Calculated properties

Crystal & Space group & Method & Result & lab value \\
\hline
BiSb$_{3}$S$_{2}$Te$_{4}$ & #8 & PBE+D3(BJ) & lattice constant a 19.52 Å; lattice constant b 4.173 Å; lattice constant c 7.219 Å; density 6.546 g/cm³; mean distance to the nearest neighbour 2.890 Å; β of the conventional cell 97.67 ° & - \\
ScFe$_{6}$Ge$_{6}$ & #191 & DFT-PBE & lattice constant a 5.044 Å; lattice constant c 8.084 Å & a = 5.051, c = 8.04 Å (300 K, powder neutron diffraction) \\